Crystal; Space group; System; Functional; Remark; Result; lab value
monoclinic indium monoselenide; C2/m; -; r2SCAN+D3(BJ); -; mean spacing of the layers 4.467 Å; -
B-phase vanadium dioxide; -; -; HSE03; -; net moment 0.3 μB/atom; -
yttrium niobate (YNbO4); P21; -; GW (G0W0@PBEsol); -; calculated band gap 4.0 eV; YNbO4 (C2/c): band gap = 4.4 eV (transmittance)
In2GaTe3; P-3m1; tin-for-gallium substitution, sublattice concentration 1/4; GGA-PBE; doubtful; lattice constant c 10.76 Å; -
4H-Cu; P63/mmc; (10-10) surface, 4.5 Å film; GGA-PBE; -; work function 4.7 eV; Cu (phase not stated): work function = 4.65 eV (clean surface in vacuum)
Ga5AsSb4; Cm; (010) surface, 8.5 Å film; r2SCAN+rVV10; -; ionization energy 4.8 eV; -
Ni3Ga2Sn2; C2/m; (001) surface, 9.8 Å film; GGA-PBE; -; "mean distance to the nearest neighbour 2.458 Å; distance between the film's outermost nuclei 7.619 Å; shortest distance between two atoms 2.405 Å"; -
bcc iron(111); -; d_slab = 7.2 Å; GGA-PBEsol; doubtful; density of states within about 0.2 eV of the Fermi level 1.286 states/eV per atom; -